We ran r²SCAN on tetragonal TaNbWC₃ (space group I4mm, No. 107) and found that its lattice constant a is 3.137 Å, its lattice constant c is 13.35 Å, its density is 12.49 g/cm³ and its mean distance to the nearest neighbour is 2.191 Å. When tetragonal Al₂BP₃ (space group I4̄m2, No. 119) (-1% uniaxial strain along [100]) is calculated with HSE, the calculated smallest direct gap is 1.716 eV. We ran DFT-LDA on CsCl-type TiRe and found that its density of states within about 0.4 eV of the Fermi level is 0.825 states/eV per atom. We ran PET-OMat-S (machine-learned potential) on rhombohedral ordered In₀.₅Ga₀.₅N (space group R3̄m, No. 166) (-1% biaxial strain in the (0001) plane) and found that its energy relative to the unstrained cell is 2.889 meV/atom and its mean in-plane stress, positive in tension is -4.129 GPa. When cubic NbMo (space group Pm3̄m, No. 221) is calculated with GGA-PBE, the volume is 16.8 Å³ per atom. When rutile germanium dioxide (space group P4₂/mnm, No. 136) (+1% biaxial strain in the (001) plane) is calculated with GGA-PBEsol, the transverse speed of sound in a polycrystal is 4.583 km/s and the elastic Debye temperature is 713.2 K. Measurements on unstrained GeO2 (rutile, P42/mnm) find a transverse speed of sound of 4.9 km/s (298 K). Measurements on unstrained GeO2 (tetragonal, P42/mnm) find a Debye temperature of 870 K. We ran DFT-LDA on tetragonal ZrTaAl₂ (space group P4/mmm, No. 123) and found that its lowest optical phonon at the zone centre (negative if imaginary) is 104.3 cm⁻¹. When trigonal Hf₂TiC₃ (space group P3̄m1, No. 164) is calculated with SevenNet-0 (machine-learned potential) (remark: without LO-TO splitting), the highest zone-center phonon frequency is 645 cm⁻¹. We ran GGA-PBEsol on B2 AlRu (space group Pm-3m) and found that its density is 8.070 g/cm³, its mean distance to the nearest neighbour is 2.577 Å, its lattice constant a is 2.976 Å and its mean distance from the Al site to its 8 nearest neighbours is 2.577 Å. When AlRu (Pm-3m) is measured, the density is 7.87 g/cm³ (CsCl type (B2), theoretical density) and a = 2.992 Å (quoted from Fleischer et al.). When wurtzite ZnO (space group P63mc) is calculated with DFT-LDA, the mean electron effective mass is 0.15 electron masses. As measured, ZnO (P63mc) has an electron mass of 0.27 m_e (wurtzite). When rhombohedral calcium cyanamide (CaCN₂) (space group R3̄m, No. 166) (+0.75% biaxial strain in the (0001) plane) is calculated with GGA-PBEsol, the bulk modulus is 72 GPa. When rock-salt SrO (space group Fm-3m) (-1% biaxial strain in the (001) plane) is calculated with rigid-ion Morse (force field), the energy relative to the unstrained cell is 2.123 meV/atom and the mean in-plane stress, positive in tension is -2.054 GPa.